Simulation summary

Within r²SCAN, BaBi2O (space group P-3m1) is found to have a volume of 32.2 Å³ per atom.

When CaTiO3 (orthorhombic perovskite, Pnma) is measured, the bulk modulus is 181 GPa (300 K, high-pressure XRD equation of state). Within r²SCAN, CaTiO3 (space group R3c) is found to have a bulk modulus of 150 GPa.

Within r²SCAN, Sc12C5S7 (space group P-31m) is found to have a volume of 15.7 Å³ per atom.

Within r²SCAN, WTe9O30 (space group R-3) is found to have a bulk modulus of 107 GPa.

Within r²SCAN+rVV10, the (120) surface of MgZn4S5 (space group I-4) is found to have an ionization energy of 6.39 eV.

LuSi3O (space group P-3m1) (temperature: 300) was studied in r²SCAN+rVV10, where its lattice thermal conductivity along c at 300 K by the Boltzmann equation in r2SCAN equals 6.99 W/(m K).

Within r²SCAN, Lu3ZnAs3Te (space group I-43m) is found to have a density of 8.19 g/cm³, an energy above competing phases of 141 meV/atom, a cohesive energy of 4.44 eV/atom and a states at Fermi level of 0.03 per eV per atom.

Within r²SCAN+rVV10, SnTe3 (space group P4/mmm) is found to have a density of 6.55 g/cm³, an energy above competing phases of 60 meV/atom, a cohesive energy of 2.83 eV/atom and a states at Fermi level of 0.44 per eV per atom.

HgGaAlSiAs4 (space group I-4) was studied in DD-r²SCANH with spin-orbit coupling, where its excess of the least direct gap over the band gap by DD-r2SCANH equals 0.00 eV.

Ag2AuSn5P6 (space group I-42m) (temperature: 900, bands: hse06, carriers: electrons, doping: 19) was studied in r²SCAN's bands fitted to HSE06's (with spin-orbit coupling), where its band gap of the bands used, in HSE06 with spin-orbit coupling equals 0.95 eV.

ZrSn2O6 (space group Pmn2_1) was studied in r²SCAN, where its bulk modulus equals 208 GPa.

Within HSE06, Cu2MgGeO4 (space group C2/m) is found to have a calculated band gap of 2.17 eV.